Calculated properties

Task: estimate the HSE06 with spin-orbit coupling where it matters, averaged at 300 K, over all directions result for LiSbSe2 (space group Fd-3m, cubic) (carriers: both).
Answer: mean hole mass in HSE06 0.75 mₑ

Task: estimate the r2SCAN result for δ-tantalum oxynitride.
Answer: density 8.93 g/cm³, energy above competing phases 75 meV/atom and cohesive energy 7.27 eV/atom

Q: What does r²SCAN+rVV10 give for KInP2 (space group P2_1, monoclinic)?
A: The calculated least direct gap is 1.94 eV.

Q: What does r²SCAN+rVV10 give for BiZn4Sb7O16 (space group P1, triclinic)?
A: The density is 5.84 g/cm³, the energy above competing phases is 80 meV/atom and the cohesive energy is 4.10 eV/atom.

Q: What does Boltzmann equation in r²SCAN give for cesium iodate (space group R3m, rhombohedral) (temperature: 300)?
A: The mean lattice thermal conductivity in r2SCAN at 300 K is 1.07 W/(m K), the lattice thermal conductivity in its worst direction at 300 K by the Boltzmann equation in r2SCAN is 0.97 W/(m K), the ratio of the best direction's lattice thermal conductivity to the worst's at 300 K by the Boltzmann equation in r2SCAN is 1.15, the mean width of the phonons, as a share of their frequency, at 300 K by the Boltzmann equation in r2SCAN is 6.22 % and the share of the lattice thermal conductivity that is tunnelling between modes at 300 K by the Boltzmann equation in r2SCAN is 10.26 %.

Task: estimate the r²SCAN+rVV10 result for Ca4CoHf5Ti5TaO28 (space group P1, triclinic) (remark: the magnetic order is undecided).
Answer: magnetic moment 0.1 μB/atom

Q: What does a model fitted to full electron-phonon transport (PBEsol, on bands fitted to HSE06's, with spin-orbit coupling) give for ZrAuGa (space group F-43m, cubic) (carriers: holes)?
A: The best power factor with holes, as a mean over directions, by a model fitted to full matrix elements is 31 μW/(cm K²).

Q: What does Boltzmann equation in r²SCAN+U give for WBO3 (space group P6_3/m, hexagonal) (remark: without scattering by spins)?
A: The ratio of the best direction's lattice thermal conductivity to the worst's at 300 K by the Boltzmann equation in r2SCAN+U is 1.72, the lattice thermal conductivity in its worst direction at 300 K by the Boltzmann equation in r2SCAN+U is 15.51 W/(m K), the mean lattice thermal conductivity at 300 K by the Boltzmann equation in r2SCAN+U is 19.23 W/(m K) and the mean lattice thermal conductivity in r2SCAN+U at 300 K in grains of 20 nm is 5.4 W/(m K).

Task: estimate the Boltzmann equation in PET-MAD, on a structure that the potential relaxed and DFT didn't result for Li2BeSiS4 (space group I-4) (temperature: 300).
Answer: share of the lattice thermal conductivity that is tunnelling between modes at 300 K by the Boltzmann equation in a learned potential 0.77 %, share of the heat-carrying phonons' scattering that is by four-phonon collisions at 300 K by the Boltzmann equation in a learned potential 9.6 %, free path beyond which half of the heat is carried at 300 K by the Boltzmann equation in a learned potential 85.7 nm, lattice thermal conductivity along a at 300 K by the Boltzmann equation in a learned potential 14.30 W/(m K), lattice thermal conductivity along b at 300 K by the Boltzmann equation in a learned potential 14.30 W/(m K) and lattice thermal conductivity along c at 300 K by the Boltzmann equation in a learned potential 16.14 W/(m K)

Task: estimate the r²SCAN+rVV10 result for MgSi2H2Br2 (space group R-3m, rhombohedral).
Answer: formation energy -0.7 eV/atom

Task: estimate the Boltzmann equation in r²SCAN+rVV10 result for disilicon tritelluride (space group P1, triclinic) (temperature: 300) (remark: relaxed again to a b axis 6% shorter than its try's).
Answer: mean lattice thermal conductivity at 300 K by the Boltzmann equation in r2SCAN 0.81 W/(m K), lattice thermal conductivity in its worst direction at 300 K by the Boltzmann equation in r2SCAN 0.43 W/(m K), ratio of the best direction's lattice thermal conductivity to the worst's at 300 K by the Boltzmann equation in r2SCAN 2.54, mean width of the phonons, as a share of their frequency, at 300 K by the Boltzmann equation in r2SCAN 1.20 % and share of the lattice thermal conductivity that is tunnelling between modes at 300 K by the Boltzmann equation in r2SCAN 8.23 %

Task: estimate the r2SCAN result for the (101) NdMnB4 surface (space group Pbam, orthorhombic).
Answer: work function 3.5 eV

Task: estimate the r2SCAN result for K3NiH4Br (space group P4/nmm, tetragonal).
Answer: magnetic moment 0.0 μB/atom

Q: What does r²SCANh give for 10H-SiC (space group P3m1)?
A: The magnetic moment is 0.0 μB/atom.

Q: What does HSE06 give for InTa7O19 (space group P-6c2, hexagonal)?
A: The calculated band gap is 3.7 eV.

In the lab, CdAs (Pbca) shows a density of 6.63 g/cm³ (orthorhombic).
Q: What does r2SCAN give for CdAs (space group Pbca, orthorhombic)?
A: The density is 6.49 g/cm³, the energy above competing phases is 11 meV/atom and the cohesive energy is 2.13 eV/atom.

Q: What does r2SCAN give for Ni6Zr7S14 (space group P3, trigonal)?
A: The bulk modulus is 105 GPa.

Experimentally, SiO2 (phase not stated) has a density of 2.6 g/cm³ (not fused silica) and a cohesive energy of 1864.9 kJ/mol, or 6.4428 eV per atom (standard enthalpy of atomization).
Task: estimate the r2SCAN result for siliceous ferrierite (silicon dioxide) (space group Immm, orthorhombic).
Answer: density 1.77 g/cm³, energy above competing phases 19 meV/atom and cohesive energy 6.45 eV/atom

Task: estimate the r²SCAN+U result for SrMn(CO3)2 (space group P-31c, trigonal) (remark: without LO-TO splitting).
Answer: highest zone-center phonon 1430 cm-1

Task: estimate the r2SCAN result for CuCo4InSe8 (space group F-43m).
Answer: volume 19 Å³/atom

Task: estimate the r2SCAN result for the (230) HgGa2SiP4 surface (space group Pmn2_1, orthorhombic).
Answer: surface energy 0.7 J/m2

Q: What does r2SCAN give for MgCd (space group P-6m2) (no spin)?
A: The bulk modulus is 49 GPa.

Task: estimate the HSEsol result for CdAlSiAs3 (space group P2_1, monoclinic).
Answer: formation energy -0.3 eV/atom

Task: estimate the derived from HSE06 and from r²SCAN's bands fitted to HSE06's (with spin-orbit coupling) result for Ga4Ge3SiO8N4 (space group P2, monoclinic) (temperature: 300, bands: hse06, carriers: electrons, doping: 19).
Answer: calculated band gap with spin-orbit coupling 4.01 eV

Task: estimate the r²SCAN+U result for TlCuO (space group P4/nmm, tetragonal).
Answer: volume 20 Å³/atom

Q: What does r2SCAN give for the (20-1) Ca3Al2Sb4 surface (space group C2/c, monoclinic) (remark: may be polar)?
A: The surface energy is 0.6 J/m2.

Task: estimate the HSE06 result for AcTaO4 (space group Cmc21).
Answer: calculated least direct gap 4.82 eV

Task: estimate the r²SCAN+U result for NiCr2GeO6 (space group R3).
Answer: density 5.73 g/cm³ and energy above competing phases 32 meV/atom

Task: estimate the vdW-DF-cx result for WTe5 (space group Cmcm, orthorhombic).
Answer: formation energy 0.1 eV/atom

Task: estimate the r2SCAN result for PdSi3P4 (space group I-42m, tetragonal).
Answer: density 3.58 g/cm³, energy above competing phases 39 meV/atom and cohesive energy 4.21 eV/atom

Q: What does r2SCAN give for rhombohedral LaNiO3?
A: The width of the hyperbolic range of photon energy is 0.00 eV, the chroma C* is 10, the lightness L* is 57, the redness a* is 0.00, the yellowness b* is 10 and the least plasma energy over polarisations is 3.01 eV.

Experiment gives NdInO3 (Pnma) an optical gap of 4.13 eV (powder, diffuse reflectance).
Q: What does HSE06 give for neodymium indate (space group P6_3cm, hexagonal) (remark: 4f levels left out)?
A: The calculated band gap is 3.6 eV.